* CsBrF₆ in R3̄, no. 148, uniaxially strained by -2.25% along [0001]: PBE+D3(BJ) mean atomic volume 18.2 Å3/atom; vs experiment: unstrained CsBrF6 (R-3): volume 17.48 Å³/atom (diffraction)
* Ge₃Si in P3m1, no. 156: DFT-PBE mean atomic volume 23.0 Å3/atom